Simulation summary

| Formula | Symmetry | System | Method | Remark | Result | experiment |
|---|---|---|---|---|---|---|
| Zr$_{2}$Nb$_{2}$CN$_{3}$ | I4/mmm, No. 139 | at 10 GPa | r²SCAN | - | average volume per atom 11.2 A^3/atom | - |
| fcc cobalt metal | - | - | LDA | - | stiffness matrix element C12 218.1 GPa; stiffness matrix element C44 181.2 GPa; maximum atom-resolved spin moment 1.547 μB; isotropic Poisson ratio (VRH) 0.295; polycrystalline longitudinal sound velocity 6.709 km s⁻¹; isotropic aggregate V$_{S}$ 3.620 km s⁻¹ | C12 160 GPa (298 K), C44 92 GPa (298 K), Poisson's ratio 0.337 (β (fcc), 298 K); Co (P63/mmc): longitudinal speed of sound 5.73 km/s (298 K), transverse speed of sound 3.04 km/s; Co (cubic close-packed (fcc), nanocrystalline, Fm-3m): ordered moment 1.8 μB (film, 21.6 nm, for Co, 300 K, SQUID magnetometry) |
| In3GaSe2S2 | P3m1 | at 1.5 GPa | PBE+D3(BJ) | - | softest optical mode frequency at q = 0 (negative if unstable) 26.06 cm⁻¹ | - |
| TiBiFe2O6 | R3, no. 146 | - | rSCAN | - | electronic density of states near the Fermi level (within about 0.2 eV) 0.691 states/eV per atom; maximum atom-resolved spin moment 3.743 μB | - |
| PbHgS$_{2}$ | R3m, No. 160 | - | r2SCAN+rVV10 | - | electron band mass 0.26 mₑ | - |
| SnGeSi14 | P-4m2 | - | HSE06@PBE | - | calculated direct band gap 0.871 eV | - |
| sulfurous anhydride | P4$_{1}$2$_{1}$2, No. 92 | - | r2SCAN+D3(BJ) | - | hole conductivity effective mass (directional harmonic mean) 2.265 mₑ | - |
| Cs2AgBiCl6 double perovskite | Fm-3m | -2.4% biaxial strain in the (111) plane | LDA | - | hole conductivity effective mass (directional harmonic mean) 0.326 mₑ; E(ε) − E(0) 4.430 meV per atom; mean in-plane stress (negative in compression) -1.030 GPa | - |
| Pb$_{2}$CdCl$_{6}$ | I4/mmm, No. 139 | - | PBE | - | softest optical mode frequency at q = 0 (negative if unstable) -48.25 cm⁻¹ | - |
| MnSbO$_{3}$ | P4mm, No. 99 | - | rev-vdW-DF2 | - | density 6.057 g/cm³; nearest-neighbor distance averaged over all atoms 1.986 Å; lattice parameter a 3.648 Å; c 4.628 Å; mean distance between the manganese site and the 5 closest atoms 1.921 Å | - |
| ordered PbS$_{0.5}$Se$_{0.5}$ | P4/nmm, No. 129 | uniaxial strain ε = -0.8% along [001] | PBEsol | doubtful: the gap is so narrow that the bands may be crossed or inverted | calculated direct band gap 0.135 eV | unstrained PbS0.5Se0.5 (alloy, Fm-3m): band gap 0.33 eV (300 K) |
| In$_{2}$GaAlO$_{6}$ | R3, No. 146 | -4.5% (0001) biaxial strain, out-of-plane dimension fixed | PBEsol | doubtful | hole conductivity effective mass (directional harmonic mean) 2.114 mₑ | - |
| RuNb$_{2}$N$_{3}$ | P$\bar{6}$2m, No. 189 | - | PBEsol | - | average volume per atom 10.4 A^3/atom | - |
| CdIn2GeO6 | P-6m2 | at 4 GPa | PET-OMat-S (machine-learned potential) | - | average volume per atom 13.2 A^3/atom | - |
| eskolaite (chromium sesquioxide) | - | - | HSE06 | - | calculated direct band gap 4.623 eV; maximum atom-resolved spin moment 2.837 μB | ordered moment 2.48 μB (for Cr, by spherical neutron polarimetry); Cr2O3 (corundum, R-3c): smallest direct gap 3.2 eV (film, 300 K, UV-Vis-IR absorption) |
| Sr3HfTiO7 | I4mm | +2% biaxial strain in the (110) plane | PBEsol | - | electron band mass 0.66 mₑ | - |